Benchmark for LiInSi2O6 pyroxene

### Volume
| source | value | notes |
|---|---|---|
| DFT-PBEsol | 11.31 Å³/atom | calculated |
| DFT-r2SCAN | 11.27 Å³/atom | calculated |
| SevenNet-l3i5 (machine-learned potential) | 11.74 Å³/atom | calculated |
| DFT-HSE06 | 11.32 Å³/atom | calculated |
| SevenNet-0 (machine-learned potential) | 11.74 Å³/atom | calculated |
| r²SCAN+rVV10 | 11.15 Å³/atom | calculated |
| r²SCAN+D3(BJ) | 11.14 Å³/atom | calculated |
| expt. | 11.19 Å³/atom | diffraction |